Computed values

Task: estimate the PBE result for B2 YCu.
Answer: compression modulus 70 GPa
In experiments on it, the bulk modulus is 70.1 GPa (single crystal, from measured single-crystal elastic constants).

Q: What does SevenNet-l3i5 (machine-learned potential) give for a substitutional gallium impurity at the aluminum site in chalcopyrite CuAlTe2 (1 in 8)?
A: The energy of substitution is 0.29 eV.

Q: What does PBE give for a substitutional palladium impurity at the copper site in CuInPI (space group I2_12_12_1) (25% Pd)?
A: The lattice parameter a is 5.795 Å, the b is 6.125 Å, the unit-cell parameter c is 12.74 Å, the ⟨d⟩ from the doped site to its 2 NNs is 2.292 Å and the volume change per atom is 0.550 %.

Q: What does PBE give for a (001) film of NiSi (about 8 Å thick, with Ge for the outermost Si)?
A: The workfunction is 4.52 eV.

Task: estimate the PBEsol result for a (0001) thin film of Mg3Au intermetallic (about 8 Å thick).
Answer: workfunction 3.33 eV

Task: estimate the HSE06 result for rhombohedral LaAlO3 (11-20) (space group R-3c) (10.7 Å film).
Answer: VBM depth below vacuum 7.16 eV

Task: estimate the PW91 result for BaRh2AsP (100) (space group I4mm) (4.0 Å film) (remark: doubtful: it includes the strain energy of another functional's geometry).
Answer: surface formation energy 1.02 J/m2

Q: What does PBE give for Cd5S3SeTe (11-20) (space group R3m) (4.2 Å film) (remark: doubtful: it includes the strain energy of another functional's geometry)?
A: The surface formation energy is 0.20 J/m2.